DFT results

## YAlO3 (space group Pnma)
DD-PBE0 results
calculated largest energy gap near the Fermi level: 8.307 eV
calculated energy of the lowest unoccupied state relative to the highest occupied state: 8.307 eV

## CdO (space group P6_3mc)
HSE06 hybrid DFT results
calculated largest energy gap near the Fermi level: 1.062 eV
calculated energy of the lowest unoccupied state relative to the highest occupied state: 1.062 eV
experimental value: CdO (Fm-3m): optical gap 2.1 eV (mostly optical values, may exceed electronic gap)

## In3Ga2AlAs6 (space group P1), arsenic-site phosphorus (site 1 of 3), 1 in 18
HSE06 hybrid DFT results
calculated largest energy gap near the Fermi level: 0.955 eV
calculated energy of the lowest unoccupied state relative to the highest occupied state: 0.955 eV

## SnSi6C7 (space group R3)
GGA-PBEsol results
calculated largest energy gap near the Fermi level: 1.418 eV
calculated energy of the lowest unoccupied state relative to the highest occupied state: 1.418 eV

## InTaOBr4 (space group P1)
r²SCAN+rVV10 results
calculated largest energy gap near the Fermi level: 0.987 eV
calculated energy of the lowest unoccupied state relative to the highest occupied state: 0.987 eV

## ZnTiSiO5 (space group Cc), zinc-site cadmium, 1 in 4
DD-r²SCANH results
calculated largest energy gap near the Fermi level: 5.829 eV
calculated energy of the lowest unoccupied state relative to the highest occupied state: 5.829 eV

## CsNaTiO3 (space group Cmcm), titanium-site vanadium, 1 in 8
r²SCAN+D3(BJ) results
remark: doubtful
calculated largest energy gap near the Fermi level: 2.387 eV

## Sn3O4 (space group P2_1/c)
HISS results
calculated largest energy gap near the Fermi level: 2.754 eV
calculated energy of the lowest unoccupied state relative to the highest occupied state: 2.754 eV
experimental value: Sn3O4 (P21/c): band gap 2.46 eV (powder, nanostructure, UV-vis diffuse reflectance)

## CsRbMg2Sb2 (space group P4mm)
r2SCAN meta-GGA results
calculated largest energy gap near the Fermi level: 1.348 eV
calculated energy of the lowest unoccupied state relative to the highest occupied state: 1.348 eV

## Pb7S5Se2 (space group P-1), Al substituting for Pb (site 1 of 4), 1 in 14
mBEEF results
calculated largest energy gap near the Fermi level: 1.005 eV
calculated energy of the lowest unoccupied state relative to the highest occupied state: 0.000 eV

## Cs2K2ZnSb2 (space group R-3m), neutral vacant zinc site, 28-atom cell
vdW-DF-C09 results
calculated largest energy gap near the Fermi level: 0.563 eV
calculated energy of the lowest unoccupied state relative to the highest occupied state: 0.563 eV

## Ga2NP (space group P-4m2)
DFT-LDA results
calculated largest energy gap near the Fermi level: 0.576 eV
calculated energy of the lowest unoccupied state relative to the highest occupied state: 0.576 eV

## CoAsO4 (space group Pnc2), Ge substituting for As, 1 in 4
r2SCAN meta-GGA results
calculated largest energy gap near the Fermi level: 0.648 eV
calculated energy of the lowest unoccupied state relative to the highest occupied state: 0.000 eV

## SiAs2, neutral vacant arsenic site (site 3 of 4) in a sheet, 48-atom cell
HSE06 hybrid DFT results
calculated largest energy gap near the Fermi level: 0.669 eV
calculated energy of the lowest unoccupied state relative to the highest occupied state: 0.623 eV
total spin magnetic moment of the cell: 1 μ_B
maximum atom-resolved spin moment: 0.206 μ_B

## zinc-blende GaN (space group F-43m), Rh substituting for Ga, 1 in 16
r²SCAN+rVV10 results
calculated largest energy gap near the Fermi level: 0.799 eV
calculated energy of the lowest unoccupied state relative to the highest occupied state: 0.000 eV
experimental value: undoped GaN (zincblende, F-43m): band gap 3.27 eV (direct)

## In6Se5S (space group P3m1), Cd substituting for In (site 2 of 6), 1 in 18
HSE06+D3(BJ) results
calculated largest energy gap near the Fermi level: 0.721 eV
calculated energy of the lowest unoccupied state relative to the highest occupied state: 0.000 eV
maximum atom-resolved spin moment: 0.106 μ_B

## SnPtS3Se (space group C2/m), neutral S-on-Se antisite, 48-atom cell
HSE06 hybrid DFT results
calculated largest energy gap near the Fermi level: 1.581 eV
calculated energy of the lowest unoccupied state relative to the highest occupied state: 1.581 eV

## BeZn6S4Te3 (space group Cm), neutral vacant zinc site (site 2 of 6), 28-atom cell
SCAN+rVV10 results
calculated largest energy gap near the Fermi level: 1.132 eV
calculated energy of the lowest unoccupied state relative to the highest occupied state: 0.000 eV

## SiSSe (space group C2/m), silicon-site bismuth, 1 in 12
rVV10 results
remark: doubtful: the moment doesn't fit the electron count, so bands are partly filled on this k-mesh
calculated largest energy gap near the Fermi level: 1.748 eV
calculated energy of the lowest unoccupied state relative to the highest occupied state: 0.000 eV

## beta-Ge3N4 (space group P63/m), Pt substituting for Ge, 1 in 12
r²SCAN+SOC results
calculated largest energy gap near the Fermi level: 0.675 eV
calculated energy of the lowest unoccupied state relative to the highest occupied state: 0.675 eV

## Tl2HgSiSe4 (space group I-42m), neutral vacant silicon site, 32-atom cell
N12-SX results
calculated largest energy gap near the Fermi level: 1.281 eV
calculated energy of the lowest unoccupied state relative to the highest occupied state: 1.281 eV

## CsNaPb2Br6 (space group R3), neutral vacant bromine site (site 2 of 2), 30-atom cell
mBEEF results
calculated largest energy gap near the Fermi level: 1.941 eV
calculated energy of the lowest unoccupied state relative to the highest occupied state: 0.729 eV

## alpha-AgGaO2, gallium-site gold, 1 in 7
PBEsol+SOC results
remark: doubtful
calculated largest energy gap near the Fermi level: 0.352 eV
experimental value: undoped AgGaO2 (α, delafossite, R-3m): band gap 2.38 eV

## SnGeSi2O8 (space group P-4)
HSE06 hybrid DFT results
calculated largest energy gap near the Fermi level: 5.681 eV
calculated energy of the lowest unoccupied state relative to the highest occupied state: 5.681 eV